Calculated properties

With B3LYP, we obtain for triclinic WOF$_{4}$ (P$\bar{1}$) (remark: it relaxed far from the starting structure) a ΔE$_{f}$ of -2.8 eV/atom. Experimentally, WOF4 (C2/m) has a formation enthalpy of -1407 kJ/mol (298 K). Calculations on shandite Co$_{3}$Sn$_{2}$S$_{2}$ with r2SCAN+D3 yield a ΔE$_{f}$ of -0.3 eV/atom. With B3LYP, we obtain for cubic Si$_{3}$N$_{4}$ a ΔE$_{f}$ of -0.9 eV/atom. In experiments on it, the formation enthalpy is -776 kJ/mol (powder, oxide melt drop solution calorimetry). Calculations on NaMgF3 (Pnma) with vdW-DF2 yield a ΔE$_{f}$ of -3.6 eV/atom. Experimentally, it has a formation enthalpy of -1716 kJ/mol (298 K).